Simulation summary

Formula	Symmetry	System	experiment	Theory	Remark	Result
Sn3Ge2Se10	P-1	-	-	rVV10	-	electronic DOS in a window of about ±0.4 eV centered on the Fermi energy 0.374 states/eV per atom
Mn7FeAl8	Fd-3m	long dopant–dopant distance	-	r2SCAN	-	electronic DOS in a window of about ±0.4 eV centered on the Fermi energy 0.555 states/eV per atom; spin polarisation near the Fermi level -41.78 %; total spin moment ms of the cell 49.39 μB; maximum spin magnetic moment on a single atom 3.338 μB
La2CuGa4Al3	C222	tin substituting for gallium (Sn_Ga) (site 2 of 3), 1/12 substitution	-	BLYP	doubtful: it includes the strain energy of another functional's geometry	substitution energy 0.89 eV
Sc4HfN5	Immm	boron substituting for nitrogen (B_N) (site 3 of 3), dopant: B, 10%	-	vdW-DF-cx	-	electronic DOS in a window of about ±0.4 eV centered on the Fermi energy 0.220 states/eV per atom
Au3AgZn4	R-3m	neutral gold vacancy (V_Au) (14-fold site), supercell of 32 atoms	-	HSEsol	-	electronic DOS in a window of about ±0.4 eV centered on the Fermi energy 0.219 states/eV per atom
RbMgIrCl6	P312	neutral chlorine vacancy (V_Cl), supercell of 27 atoms	-	r2SCAN	-	computed maximum gap around the Fermi energy 1.717 eV; computed energy of the lowest unoccupied state relative to the highest occupied state 1.717 eV
CaSiN2	I-42d	-	CaSiN2 (Pbca): volume = 12.11 Å³/atom (150 K, diffraction)	PBEsol	-	volume 11.9 A^3/atom
B5N3P2	Imm2	Zn substituting for B (next to 4 N), 1 in 35	-	HSE06	doubtful: it includes the strain energy of another functional's geometry	substitution energy 1.35 eV
AcHBrI	R3m	selenium substituting for bromine (Se_Br), 1/7 substitution	-	MS-B86bl	-	total spin moment ms of the cell 0.999 μB; maximum spin magnetic moment on a single atom 0.433 μB
Sc7CBr12	R3	iodine substituting for bromine (I_Br) (site 3 of 4), 1/24 substitution	-	r2SCAN	-	substitution energy 0.79 eV
Ca2Y4AlGaO2	I4/mmm	-	-	r2SCAN	-	ρ 4.462 g/cm³; mean nearest-neighbour distance 2.551 angstrom; cell parameter a 6.691 angstrom; lattice parameter c 9.383 angstrom; avg. distance from Al to its 12 NNs 3.336 angstrom; avg. distance from Ga to its 12 NNs 3.336 angstrom
RhAuSn2	P-3m1	iron substituting for rhodium (Fe_Rh), 1/9 substitution	-	r²SCAN+rVV10	doubtful	total spin moment ms of the cell 2.402 μB